Simulation summary

1. Mg$_4$NbBiN$_6$ (Cm): PBEsol mean electron mass 0.46 m_e
2. c-Zr$_3$N$_4$ (I$\bar{4}$3d), +2% (001) biaxial strain, out-of-plane dimension fixed: r2SCAN calculated band gap 1.06 eV; vs observed: unstrained Zr3N4 (cubic Th3P4 type, I-43d): band gap = 1.6 eV (direct; spectroscopy combined with theory, soft X-ray spectroscopy)
3. PbSO (P21212): rev-vdW-DF2 (remark: doubtful: it includes the strain energy of another functional's geometry) energy of formation -0.65 eV/atom
4. InAl$_5$P$_6$ (C222): GFN1-xTB (tight binding) shear modulus (Hill average) 33.39 GPa, Young's modulus (Hill average) 86.38 GPa, Poisson's ratio (Hill average) 0.293, Vickers hardness (empirical estimate) 5.042 GPa, longitudinal speed of sound in a polycrystal 6.501 km/s, transverse speed of sound in a polycrystal 3.515 km/s
5. Mg$_3$Ca (Fm$\bar{3}$m), with the lattice vectors of Mg$_3$La: rSCAN density of states within about 0.2 eV of the Fermi level 0.539 states/eV per atom, mean Fermi velocity 6.798 10⁵ m/s
6. Co$_2$AuIn (P4/mmm): PBEsol (remark: without LO-TO splitting) top optical phonon 239 cm-1
7. InSnSb (F-43m): HSE06 volume 32.3 Å³/atom
8. Cs$_6$OTe$_2$ (P$\bar{3}$m1): r2SCAN+D4 static permittivity 10.3
9. Mn$_3$Ge (I4/mmm), -1% equibiaxial strain in (100): LDA (remark: not the ground state) density of states within about 0.2 eV of the Fermi level 1.123 states/eV per atom, mean Fermi velocity 2.153 10⁵ m/s, spin polarisation near the Fermi level 7.87 %, largest spin moment on one atom 1.450 μB; vs observed: unstrained Mn3Ge (D0_22, I4/mmm): ordered moment = 1.9 μB (for Mn, 298 K, composition Mn3.4Ge, site II)
10. As$_4$Se$_3$Te$_3$ (Cm), -3% (100) biaxial strain, out-of-plane dimension fixed: PET-OMAD-S+D3(BJ) (machine-learned potential) energy relative to the unstrained cell 17.99 meV/atom, mean in-plane stress, positive in tension -4.343 GPa
11. ZnHfO3 (R3c): vdW-DF-C09 hole mass (harmonic mean over directions) 2.437 m_e
12. VNi5 (C2/m), +1% uniaxial strain along [001]: PET-OMat-S (machine-learned potential) energy relative to the unstrained cell 0.776 meV/atom, uniaxial stress, positive in tension 2.243 GPa
13. MgAg$_2$TiS$_4$ (I$\bar{4}$): OFR2 hole mass (harmonic mean over directions) 1.102 m_e
14. Ta$_3$NbSe$_8$ (R$\bar{3}$m): rVV10 volume 23.2 Å³/atom
15. MoN$_2$ (P$\bar{6}$m2), -2% equibiaxial strain in (0001): PET-MAD-S 1.6 (machine-learned potential) energy relative to the unstrained cell 19.11 meV/atom, mean in-plane stress, positive in tension -17.49 GPa
16. Al2Se3 (R-3): PET-OMAD-S+D3(BJ) (machine-learned potential) volume 19.8 Å³/atom; vs observed: Al2Se3 (Cc): volume = 24.63 Å³/atom (diffraction)
17. 2H-ScCuO2 (P63/mmc), -3% uniaxial strain along [1-100], other dimensions held: PBEsol static permittivity 12.9
18. CsInS$_2$ (I$\bar{4}$m2): r2SCAN mean electron mass 0.27 m_e
19. Cu3Au-type VIr$_3$: PBEsol density of states within about 0.2 eV of the Fermi level 0.564 states/eV per atom, mean Fermi velocity 4.690 10⁵ m/s, shear modulus (Hill average) 234.6 GPa, Young's modulus (Hill average) 577.5 GPa, elastic constant C11 587.1 GPa, elastic constant C12 242.6 GPa
20. AgHg$_2$GaTe$_4$ (I$\bar{4}$2m), +2.4% equibiaxial strain in (001): BEEF-vdW lowest optical phonon at the zone centre (negative if imaginary) 18.40 cm⁻¹
21. γ-InSe (R3m), -2% strain applied along the [1$\bar{1}$00] axis: evGW@r2SCAN calculated smallest direct gap 1.683 eV; vs observed: unstrained InSe (rhombohedral, R3m): smallest direct gap = 1.35 eV
22. CdZn$_4$S$_3$Se$_2$ (R3m): LDA energy of formation -0.76 eV/atom
23. F (Cmce), pressure: 1 GPa: HSE06+D3 volume 13.9 Å³/atom
24. CuO (F$\bar{4}$3m): PBEsol density of states within about 0.2 eV of the Fermi level 1.165 states/eV per atom, mean Fermi velocity 2.841 10⁵ m/s
25. Li$_2$O (Fm$\bar{3}$m), +1.5% strain applied along the [111] axis: r2SCAN calculated band gap 5.70 eV; vs observed: unstrained Li2O (Fm-3m): band gap = 8.0 eV
26. Mg$_2$ZrPt$_4$Ge (P4/mmm): HSE06 calculated band gap 0.00 eV
27. Sr$_2$SBr$_2$ (R$\bar{3}$m): r2SCAN+D3(BJ) mean electron mass 0.75 m_e
28. CaAgZnAl$_2$ (Imm2): BEEF-vdW energy of formation -0.20 eV/atom
29. NiAs-type MgSe (P63/mmc): HSE06 calculated band gap 3.36 eV; vs observed: MgSe (zinc blende, F-43m): band gap = 4.05 eV (300 K)
30. double perovskite LiLa$_2$NbO$_6$: PBEsol volume 12.7 Å³/atom
31. Hg$_2$Zn$_2$TeS$_3$ (Cm): r2SCAN lowest optical phonon at the zone centre (negative if imaginary) 19.34 cm⁻¹
32. Na2ZnSnSe3S (Cm): HSE06 (remark: doubtful: it includes the strain energy of another functional's geometry) energy of mixing from Na2ZnSnS4 and Na2ZnSnSe4 in the I-42m structure 2.482 meV/atom